Calculated properties

revPBE run on Li2TaNbO6 (R3) finished: V/N = 11.2 A^3/atom
GGA-PBE run on 4H-Ge finished: V/N = 23.8 A^3/atom; vs observed: Ge (Fd-3m): volume = 22.64 Å³/atom (298 K, diffraction)
MACE-MPA-0+D3(BJ) (machine-learned potential) run on ZrSn2S3Se3 (Cm), 2D sheet, 2-layer slab finished: energy of cleavage = 0.40 J m⁻²
GGA-PBE run on TaWGeSi3 (Amm2), (010) surface, 4.6 Å film finished: mean density of states in a window of roughly ±0.2 eV centred on EF = 0.784 states/eV per atom
PBE0@PBE run on KMgH3 (Pm-3m), Rb substituting for K, 1 in 8 finished: calculated max. energy gap near EF = 4.196 eV, calculated highest occupied to lowest unoccupied eigenvalue gap = 4.196 eV
revPBE run on BaMn2P2 (I4/mmm), P-site C (C_{P}), 1 out of 10 (remark: doubtful: it includes the strain energy of another functional's geometry) finished: ΔE_sub = 1.89 eV
PET-OMat-S (machine-learned potential) run on Mg2CdHg2S2Te3 (Cm), (010)-oriented surface, thickness t = 4.4 Å finished: specific surface energy = 0.18 J m⁻²
r²SCAN run on fcc Ni, (111)-oriented surface, thickness t = 4.1 Å finished: mean density of states in a window of roughly ±0.2 eV centred on EF = 1.211 states/eV per atom, spin polarization P close to the Fermi level = -75.75 %, highest spin magnetic moment among all atomic sites = 0.769 μB
GGA-PBE run on MgCdS2 (R-3m), (11-20)-oriented surface, thickness t = 7.6 Å finished: specific surface energy = 0.63 J m⁻²
HSE06@PBE run on thortveitite-type In2Ge2O7, (110)-oriented surface, thickness t = 15.9 Å (remark: doubtful: the step to a band edge, which was taken from another method's bands, may not hold here) finished: E_vac − E_VBM = 8.79 eV
revPBE run on HfNi2Si2 (I4/mmm) finished: V/N = 13.9 A^3/atom
r²SCAN run on B1 SrSe, neutral Sr vacancy (V_{Sr}), 32-site supercell, μ_Se at the Se-rich limit finished: E_form = 2.83 eV
PET-OMat-S (machine-learned potential) run on ZrTiSiGe (Pm), neutral Si-on-Ge antisite defect (Si_{Ge}) (next to 2 Si, 5 Ti and 2 Zr), 32-atom supercell, referenced to the pure elements finished: E_form = -0.35 eV
GGA-PBEsol run on PtPdSi (I-4m2), neutral Pt-on-Si antisite defect (Pt_{Si}), in-plane strain: +3% biaxial, plane: (001), cell size: 24 atoms, μi = μi(pure element) finished: E_form = 3.16 eV
revPBE run on YSc2N3 (Immm), (010)-oriented surface, thickness t = 9.4 Å finished: EA = 2.71 eV
GGA-PBEsol run on LiC (Immm) finished: a-axis length = 3.588 Å, unit-cell edge length b = 4.832 Å, c-axis length = 5.341 Å, density = 1.360 g/cm³, avg. NN distance rNN = 1.727 Å, shortest interatomic distance = 1.258 Å; vs observed: a = 3.656, b = 4.834, c = 5.442 Å (single crystal, powder X-ray diffraction, on the paper's own axes), density = 1.3 g/cm³ (orthorhombic)